DFT results

TaMo (space group Pm-3m) was studied in revPBE, where its density of states within about 0.2 eV of the Fermi level equals 0.652 states/eV per atom, its mean Fermi velocity equals 7.289 10⁵ m/s, its Drude plasma energy (mean over directions) equals 7.769 eV and its resistivity times mean free path, ρλ (mean over directions) equals 7.014 10⁻¹⁶ Ω m². Within r2SCAN, Zr2HfN3 (zirconium hafnium nitride) (space group #164) (keeping the Zr2TiN3 lattice) is found to have a density of states within about 0.2 eV of the Fermi level of 0.279 states/eV per atom, a Drude plasma energy (mean over directions) of 8.737 eV, a Drude plasma energy (in the basal plane) of 8.868 eV, a Drude plasma energy (along c) of 8.470 eV, a resistivity times mean free path, ρλ (mean over directions) of 6.986 10⁻¹⁶ Ω m² and a resistivity times mean free path, ρλ (in the basal plane) of 6.680 10⁻¹⁶ Ω m². Within LAK, CoNiSi4 (cobalt nickel silicide) (space group #166) is found to have a density of states within about 0.2 eV of the Fermi level of 0.168 states/eV per atom. Within r2SCAN, hcp Cd (space group P63/mmc) (+0.75% biaxial strain in the (10-10) plane) (remark: doubtful) is found to have a density of states within about 0.2 eV of the Fermi level of 0.219 states/eV per atom and an energy relative to the unstrained cell of 0.588 meV/atom. Within LDA, the Ti-Ni-Sn compound TiNi2Sn (space group #225) is found to have a density of states within about 0.2 eV of the Fermi level of 0.624 states/eV per atom and a mean Fermi velocity of 3.210 10⁵ m/s. tetragonal As2BaFe2 (space group #139) was studied in SCAN, where its density of states within about 0.2 eV of the Fermi level equals 0.581 states/eV per atom. Within PBEsol, rock-salt PSc is found to have a density of states within about 0.2 eV of the Fermi level of 0.132 states/eV per atom, a Drude plasma energy (mean over directions) of 3.237 eV and a resistivity times mean free path, ρλ (mean over directions) of 35.32 10⁻¹⁶ Ω m². Within r2SCAN, the Ti-Nb-Cu compound TiNbCu2 (space group #47) (keeping the TiMoCu2 lattice) is found to have a density of states within about 0.2 eV of the Fermi level of 0.819 states/eV per atom, a mean Fermi velocity of 4.181 10⁵ m/s, a Drude plasma energy (mean over directions) of 6.303 eV and a resistivity times mean free path, ρλ (mean over directions) of 6.813 10⁻¹⁶ Ω m². Within PBEsol, NiAs-type CuSn (space group #194) is found to have a density of states within about 0.2 eV of the Fermi level of 0.313 states/eV per atom, a mean Fermi velocity of 11.32 10⁵ m/s, a Drude plasma energy (mean over directions) of 8.242 eV, a Drude plasma energy (in the basal plane) of 8.555 eV, a Drude plasma energy (along c) of 7.579 eV and a resistivity times mean free path, ρλ (mean over directions) of 8.924 10⁻¹⁶ Ω m². Within r2SCAN, Ba2N (barium nitride) (space group #166) (-2.4% (0001) biaxial strain) is found to have a density of states within about 0.2 eV of the Fermi level of 0.562 states/eV per atom, a mean Fermi velocity of 3.017 10⁵ m/s, a Drude plasma energy (mean over directions) of 2.200 eV, a Drude plasma energy (in the basal plane) of 2.639 eV, a Drude plasma energy (along c) of 0.774 eV and a resistivity times mean free path, ρλ (mean over directions) of 33.37 10⁻¹⁶ Ω m². Ru3Mo (space group Pm-3m) was studied in PBE, where its density of states within about 0.2 eV of the Fermi level equals 0.911 states/eV per atom. Within WC, the Ru-Al compound RuAl2 (space group #123) is found to have a density of states within about 0.2 eV of the Fermi level of 0.370 states/eV per atom and a mean Fermi velocity of 8.126 10⁵ m/s. Within PBE, Pt2Si (platinum silicide) (space group #139) (under biaxial strain of +1% in the (001) plane, other dimensions fixed) is found to have a density of states within about 0.2 eV of the Fermi level of 0.264 states/eV per atom, a mean Fermi velocity of 9.990 10⁵ m/s, an energy relative to the unstrained cell of 4.977 meV/atom and a mean in-plane stress, positive in tension of 4.728 GPa. Within r2SCAN, the Pt-Al compound Pt2Al3 (space group #164) is found to have a density of states within about 0.2 eV of the Fermi level of 0.164 states/eV per atom, a Drude plasma energy (mean over directions) of 5.537 eV, a Drude plasma energy (in the basal plane) of 6.065 eV, a Drude plasma energy (along c) of 4.292 eV, a resistivity times mean free path, ρλ (mean over directions) of 17.30 10⁻¹⁶ Ω m² and a resistivity times mean free path, ρλ (in the basal plane) of 14.41 10⁻¹⁶ Ω m². body-centered cubic Na was studied in LDA, where its density of states within about 0.2 eV of the Fermi level equals 0.455 states/eV per atom, its mean Fermi velocity equals 10.77 10⁵ m/s, its Drude plasma energy (mean over directions) equals 6.052 eV and its resistivity times mean free path, ρλ (mean over directions) equals 13.94 10⁻¹⁶ Ω m². When it is measured, the plasma energy is 5.7 eV (by fitting optical data). Cu3SbSe4 (space group #215) was studied in PBEsol, where its density of states within about 0.2 eV of the Fermi level equals 0.627 states/eV per atom. Within PBEsol, hcp Ag (space group #194) is found to have a density of states within about 0.2 eV of the Fermi level of 0.290 states/eV per atom, a mean Fermi velocity of 12.86 10⁵ m/s, a Drude plasma energy (mean over directions) of 9.033 eV, a Drude plasma energy (in the basal plane) of 9.029 eV, a Drude plasma energy (along c) of 9.042 eV and a resistivity times mean free path, ρλ (mean over directions) of 8.216 10⁻¹⁶ Ω m². Experimentally, Ag (Fm-3m) has a plasma energy of 9.01 eV and a plasma energy of 9.2 eV (Drude plasma energy). Within r2SCAN, the Cu-Bi compound Cu3Bi2 (space group #164) is found to have a density of states within about 0.2 eV of the Fermi level of 0.340 states/eV per atom. vacancy-ordered double perovskite Cl6Cs2W was studied in LDA, where its density of states within about 0.2 eV of the Fermi level equals 1.089 states/eV per atom. the Ti-Cu-Al compound Ti2CuAl (space group #123) was studied in PBEsol, where its density of states within about 0.2 eV of the Fermi level equals 1.157 states/eV per atom, its mean Fermi velocity equals 2.978 10⁵ m/s, its Drude plasma energy (mean over directions) equals 4.941 eV, its Drude plasma energy (in the basal plane) equals 5.538 eV, its Drude plasma energy (along c) equals 3.451 eV and its resistivity times mean free path, ρλ (mean over directions) equals 7.499 10⁻¹⁶ Ω m². Within PBEsol, L12 Al3Sc (space group #221) is found to have a density of states within about 0.2 eV of the Fermi level of 0.326 states/eV per atom, a shear modulus (Hill average) of 73.52 GPa, a Young's modulus (Hill average) of 174.0 GPa, an elastic constant C11 of 185.3 GPa, an elastic constant C12 of 44.66 GPa and an elastic constant C44 of 75.73 GPa. Measurements on it find a shear modulus of 68.4 GPa (polycrystal, ultrasonic pulse echo) and a Young's modulus of 166 GPa (L1_2, 298 K). Within PBEsol, rutile O2Ru (under 3 GPa pressure) is found to have a density of states within about 0.2 eV of the Fermi level of 0.549 states/eV per atom, a Drude plasma energy (mean over directions) of 3.675 eV, a Drude plasma energy (in the basal plane) of 3.681 eV, a Drude plasma energy (along c) of 3.664 eV, a resistivity times mean free path, ρλ (mean over directions) of 11.64 10⁻¹⁶ Ω m² and a resistivity times mean free path, ρλ (in the basal plane) of 11.85 10⁻¹⁶ Ω m². Experiment gives O2Ru (P42/mnm) at ambient pressure a plasma energy of 5.22 eV (Drude term of Drude-Lorentz fit, bulk) and a plasma energy of 3.16 eV (in the basal plane, reflectivity). δ-Al3Pd2 was studied in PBEsol, where its density of states within about 0.2 eV of the Fermi level equals 0.234 states/eV per atom, its shear modulus (Hill average) equals 71.65 GPa, its Young's modulus (Hill average) equals 183.8 GPa, its elastic constant C11 equals 230.1 GPa, its elastic constant C12 equals 97.24 GPa and its elastic constant C13 equals 86.91 GPa. fcc Ir (under 8 GPa pressure) was studied in WC, where its density of states within about 0.2 eV of the Fermi level equals 0.882 states/eV per atom and its mean Fermi velocity equals 8.117 10⁵ m/s. the La-Pb compound LaPb3 (space group #221) was studied in PBE, where its density of states within about 0.2 eV of the Fermi level equals 0.686 states/eV per atom. Within RPBE, Hf2ZrTaN4 (hafnium zirconium tantalum nitride) (space group #119) is found to have a density of states within about 0.2 eV of the Fermi level of 0.369 states/eV per atom. Within WC, C2Hf2NTa (space group #164) is found to have a density of states within about 0.2 eV of the Fermi level of 0.249 states/eV per atom. L12 PdCu3 (space group Pm-3m) (+0.8% biaxial strain in the (001) plane) was studied in PBEsol, where its density of states within about 0.2 eV of the Fermi level equals 0.381 states/eV per atom, its Drude plasma energy (mean over directions) equals 6.942 eV, its Drude plasma energy (in the basal plane) equals 6.878 eV, its Drude plasma energy (along c) equals 7.069 eV, its resistivity times mean free path, ρλ (mean over directions) equals 8.103 10⁻¹⁶ Ω m² and its resistivity times mean free path, ρλ (in the basal plane) equals 8.166 10⁻¹⁶ Ω m². Within PBEsol, L11 CuPt (space group #166) (+1.5% axial strain in the [0001] direction) (remark: doubtful) is found to have a density of states within about 0.2 eV of the Fermi level of 0.416 states/eV per atom. L12 Cu3Pt (under 4.5 GPa pressure) was studied in PBEsol (remark: doubtful), where its density of states within about 0.2 eV of the Fermi level equals 0.464 states/eV per atom and its mean Fermi velocity equals 5.166 10⁵ m/s. Within LDA, the Zr-Cu-Zn compound ZrCu2Zn (space group #225) is found to have a density of states within about 0.2 eV of the Fermi level of 0.311 states/eV per atom and a mean Fermi velocity of 5.682 10⁵ m/s. Within r2SCAN, B2 RuAl (space group Pm-3m) (at 5 GPa) is found to have a density of states within about 0.2 eV of the Fermi level of 0.735 states/eV per atom, a mean Fermi velocity of 5.950 10⁵ m/s, a Drude plasma energy (mean over directions) of 8.182 eV and a resistivity times mean free path, ρλ (mean over directions) of 5.460 10⁻¹⁶ Ω m².